First-principles data

## cadmium chloride in R-3m, no. 166
HSE06 hybrid DFT results
calculated smallest valence-to-conduction band separation at the same k-point: 5.05 eV
experiment: band gap 6.4 eV (single crystal, near-normal-incidence reflectance)